Formula, Space group, Case, experiment, Method, Remark, Result
ilmenite TiMgO3, -, "point defect Ga(Ti), 1 in 8", undoped TiMgO3 (R-3): band gap 3.7 eV (298 K), r²SCAN, -, calculated widest gap in the density of states around EF 3.885 eV; calculated energy gap between occupied and unoccupied states 0.000 eV
orthorhombic Mg2OS, "Pmmn, orthorhombic", -, -, HSE06, -, calculated widest gap in the density of states around EF 4.358 eV; calculated energy gap between occupied and unoccupied states 4.358 eV
HfZr2SnSe8, P-3m1, -, -, RS-DDH, -, calculated widest gap in the density of states around EF 0.891 eV; calculated energy gap between occupied and unoccupied states 0.891 eV
rhombohedral KBO2, "R-3c, rhombohedral", "point defect v(O)[0] (4-fold site), 48-atom cell", -, HSEsol, -, calculated widest gap in the density of states around EF 4.597 eV; calculated energy gap between occupied and unoccupied states 4.597 eV
coesite (SiO2), -, "point defect H(O) (site 2 of 5), 1 in 16", undoped SiO2 (amorphous): band gap 8.9 eV (approximate), HSE06, -, calculated widest gap in the density of states around EF 3.980 eV; calculated energy gap between occupied and unoccupied states 2.034 eV; M_tot per cell 1 μB; largest on-site spin moment 0.103 μB
triclinic Zn7MgS7Te, "P1, triclinic", "point defect In(Zn) (site 3 of 7), 1 in 14", -, r2SCAN+SOC, -, calculated widest gap in the density of states around EF 1.182 eV; calculated energy gap between occupied and unoccupied states 0.000 eV
Rb2InBiI6, R3, -, -, HSE06, -, calculated widest gap in the density of states around EF 1.791 eV; calculated energy gap between occupied and unoccupied states 1.791 eV
tetragonal TiSn2O4, "P42/mbc, tetragonal", "point defect Si(O) (next to 1 Sn and 2 Ti), 1 in 16", "undoped TiSn2O4 (P42/mbc): band gap 1.5 eV (powder, surface photovoltage spectroscopy)", DSH, -, calculated widest gap in the density of states around EF 1.566 eV; calculated energy gap between occupied and unoccupied states 1.566 eV
orthorhombic ZnCdSSe, "Pmm2, orthorhombic", -, "Cd0.5Zn0.5S0.5Se0.5 (wurtzite, P63mc): band gap 2.45 eV (film, 300 K, optical transmission)", WC, -, calculated widest gap in the density of states around EF 1.036 eV; calculated energy gap between occupied and unoccupied states 1.036 eV
beta-InSe, -, "point defect C(Se), 1 in 16", "undoped InSe (P63/mmc): band gap 1.34 eV (12 K, photoluminescence)", RS-DDH, doubtful, calculated widest gap in the density of states around EF 0.744 eV
CsK3Cu2P2, Pm, "neutral K vacancy (next to 2 Cs, 4 Cu, 5 K and 4 P), 32-atom cell", -, PBEsol, -, calculated widest gap in the density of states around EF 0.947 eV; calculated energy gap between occupied and unoccupied states 0.000 eV
trigonal Al4In2As5Sb, "P3m1, trigonal", -, -, HSE06, -, calculated widest gap in the density of states around EF 1.151 eV; calculated energy gap between occupied and unoccupied states 1.151 eV
tetragonal ordered AlAs0.75Sb0.25, "I-42m, tetragonal", -, -, HSE06, -, calculated widest gap in the density of states around EF 1.781 eV; calculated energy gap between occupied and unoccupied states 1.781 eV
orthorhombic RbSb, "P212121, orthorhombic", -, band gap 0.88 eV, SCAN0, -, calculated widest gap in the density of states around EF 1.922 eV; calculated energy gap between occupied and unoccupied states 1.922 eV
In6GaN7, I-4m2, "As substituting for N (site 1 of 4), 7.14% As", -, CAM-B3LYP+SOC, -, calculated widest gap in the density of states around EF 2.748 eV; calculated energy gap between occupied and unoccupied states 2.748 eV
c-Zr3N4, -, -, "band gap 1.6 eV (cubic Th3P4 type, direct; spectroscopy combined with theory, soft X-ray spectroscopy)", HISS, -, calculated widest gap in the density of states around EF 2.047 eV; calculated energy gap between occupied and unoccupied states 2.047 eV
BiTaO4, P-1, "Ni substituting for Bi (site 2 of 2), 25% Ni", "undoped BiTaO4 (P-1): band gap 2.77 eV (powder, UV-visible diffuse reflectance)", HSE06, -, calculated widest gap in the density of states around EF 2.458 eV; calculated energy gap between occupied and unoccupied states 2.458 eV; M_tot per cell 1 μB; largest on-site spin moment 0.902 μB
rock-salt ZnO, "Fm-3m, cubic", "point defect Nb(Zn), 1 in 16", "undoped ZnO (wurtzite, P63mc): band gap 3.37 eV", HSE06, "doubtful: the moment doesn't fit the electron count, so bands are partly filled on this k-mesh", calculated widest gap in the density of states around EF 2.523 eV; calculated energy gap between occupied and unoccupied states 0.000 eV; M_tot per cell 2.75 μB; largest on-site spin moment 2.010 μB
delafossite ScCuO2, R-3m, "As substituting for O, 7.14% As", "undoped ScCuO2 (3-layer polytype, R-3m): optical gap 3.88 eV (powder, UV-vis absorption spectra)", PBEsol, -, calculated widest gap in the density of states around EF 1.353 eV; calculated energy gap between occupied and unoccupied states 0.000 eV
trigonal GaIn5P5As, "P3m1, trigonal", "point defect Sb(P) (site 4 of 5), 1 in 20", -, HISS, -, calculated widest gap in the density of states around EF 1.170 eV; calculated energy gap between occupied and unoccupied states 1.170 eV
rhombohedral MgSe2, "R-3m, rhombohedral", -, -, HSE06, -, calculated widest gap in the density of states around EF 0.739 eV; calculated energy gap between occupied and unoccupied states 0.739 eV
hexagonal Cs3PoSe, "P-6, hexagonal", -, -, TASK, -, calculated widest gap in the density of states around EF 1.892 eV; calculated energy gap between occupied and unoccupied states 1.892 eV
monoclinic YKRb2F6, -, "point defect Xe(i)[0], 40-atom cell", -, HSE06, -, calculated widest gap in the density of states around EF 7.843 eV; calculated energy gap between occupied and unoccupied states 7.843 eV
tetragonal NbLa2O5, "I4/m, tetragonal", "point defect As(O) (next to 4 La), 1 in 20", -, HLE17, -, calculated widest gap in the density of states around EF 0.381 eV; calculated energy gap between occupied and unoccupied states 0.000 eV